Simulation summary

[r2SCAN+rVV10] langasite-type Ca3Ga3TaSi2O14: volume = 12.2 Å³/atom; vs measured: volume 12.34 Å³/atom (293 K, diffraction)
[HSE06] Ge1 Li1 Sb1 Te3 in Cm: calculated least direct gap = 0.39 eV, calculated band gap with spin-orbit coupling = 0.11 eV
[QSGW] As2 Be2 Mg1 in P-3m1: least direct gap by QSGW = 3.65 eV
[r2SCAN+rVV10] Dy5SnSe4 in I4/m: formation energy = -1.85 eV/atom
[HSE06, as a correction to r2SCAN] O5 Si1 Y2 in C2/c, (1 0 0) surface plane: electron affinity by HSE06 = 0.84 eV, ionisation energy by HSE06 = 7.05 eV
[r2SCAN] spinel CoRh2O4, species: O2: energy to give off O2 = 2.98 eV per molecule, mass that the first step gives off as O2 = 13.0 %
[r2SCAN] Be4 Mo1 Os1 in F-43m: density = 9.05 g/cm³, energy above competing phases = -10 meV/atom, cohesive energy = 5.19 eV/atom, states at Fermi level = 0.34 per eV per atom
[r2SCAN] Al1 Pr2 Te1 in Cmcm: bulk modulus = 58 GPa